Simulation summary

TlPt2S3(0001) surface [P-3m1]; r²SCAN; VBM depth below vacuum: 5.20 eV
MgV6O5F19 [P1]; a test of r2SCAN+U's magnetic order (no splitting calculated) (remark: not an altermagnet); mean AM spin splitting at the HSE06 level: 0.000 eV
Ba4Si3Br2 [P2_1/c]; r2SCAN+rVV10; E_form: -1.24 eV atom⁻¹
rock-salt barium monotelluride; derived from diffusion Monte Carlo on cohesion (with LDA's fixed nodes) and from the RPA on formation and cohesion (on r2SCAN's orbitals); cohesive energy missed by the RPA: 0.22 eV atom⁻¹
Th6Mn23-type Zr6Fe23 [Fm-3m]; r²SCAN; shear modulus G: 65 GPa; E: 169 GPa
NaSrBr3 [R-3]; HSE06; theoretical band gap E_g: 5.63 eV
C5A3 (C5A3); r²SCAN; average volume per atom: 12.7 Å³/atom [experiment: volume 12.70 Å³/atom (diffraction)]
In2O(PO4) [C2/m]; AFQMC on the volume (with the RPA's size correction); V_AFQMC: 12.80 Å³/atom; AFQMC volume correction: -1.3 %; auxiliary-field QMC bulk modulus B: 113 GPa [experiment: In2O(PO4) (P-1): volume 12.28 Å³/atom (diffraction)]
CuAlSeS [Pmm2]; the RPA on formation and cohesion (on r2SCAN's orbitals); formation energy from exact exchange plus RPA correlation (EXX+RPA): -0.92 eV atom⁻¹; atomisation energy per atom within the random phase approximation (RPA): 3.82 eV atom⁻¹
MgSc2Te4 [C2/m]; rev-vdW-DF2; magnetization M: 0.00 μB per atom
BaAl4Se7 [Pc]; DD-r2SCANH with spin-orbit coupling; theoretical band gap E_g: 4.11 eV
HfTiSb [Pnma]; r²SCAN; magnetization M: 0.00 μB per atom